Simulation summary

Task: estimate the r²SCAN+rVV10 result for monoclinic Au<sub>2</sub>Sc<sub>2</sub>SnS<sub>4</sub> (gold scandium tin sulfide) [C2/m].
Answer: magnetic moment 0.00 μB/atom

Task: estimate the r2SCAN result for trigonal Ti<sub>5</sub>Zr<sub>3</sub>Fe<sub>3</sub>Li<sub>4</sub>Na<sub>9</sub>O<sub>27</sub> [P3].
Answer: energy above competing phases 69 meV/atom

Q: What does derived from DFT (r²SCAN) give for triclinic LiLuN<sub>4</sub>O<sub>12</sub> [P1]?
A: The band gap of the r2SCAN run from which G0W0 starts is 4.30 eV.

Task: estimate the r²SCAN+U+rVV10 result for triclinic V<sub>6</sub>LiOF<sub>23</sub> [P1] (remark: the magnetic order is undecided).
Answer: magnetic moment 0.06 μB/atom

Task: estimate the r²SCAN+rVV10 result for orthorhombic CaAgSb (calcium silver antimonide) [Pnma].
Answer: formation energy -0.80 eV/atom

Task: estimate the PBEsol result for B20 manganese silicide.
Answer: formation energy -0.53 eV/atom
As measured, MnSi (P213) has a formation enthalpy of -0.305 eV/atom (298 K).

Task: estimate the r²SCAN+rVV10 result for tetragonal ZnInGaS<sub>4</sub> (zinc indium gallium sulfide) [I-4].
Answer: magnetic moment 0.00 μB/atom

Q: What does r²SCAN+U give for monoclinic LiCu<sub>3</sub>Mn<sub>5</sub>O<sub>12</sub> (lithium copper manganese oxide) [P2/m]?
A: The formation energy is -1.60 eV/atom.

Q: What does r²SCAN+rVV10 give for ZnFeAuSe3 [P222]?
A: The density is 6.75 g/cm³, the energy above competing phases is 45 meV/atom, the cohesive energy is 3.49 eV/atom and the states at Fermi level is 0.07 per eV per atom.

Q: What does r2SCAN give for orthorhombic TiC<sub>10</sub> (titanium carbide) [Cmmm]?
A: The largest atomic moment is 1.00 μB, the magnetisation is 0.00 T, the size of the spin polarisation at Fermi level is 0.00 % and the lead of parallel spins over the best other order is -48 meV per magnetic atom.

Q: What does r²SCAN+rVV10 give for CuS [R-3m]?
A: The volume is 16.7 Å³/atom.
In experiments on CuS (P63/mmc), the volume is 17.04 Å³/atom (diffraction).

Task: estimate the r2SCAN result for a (112) slab of orthorhombic TiMnH (titanium manganese hydride) [Pmma].
Answer: surface energy 1.79 J/m2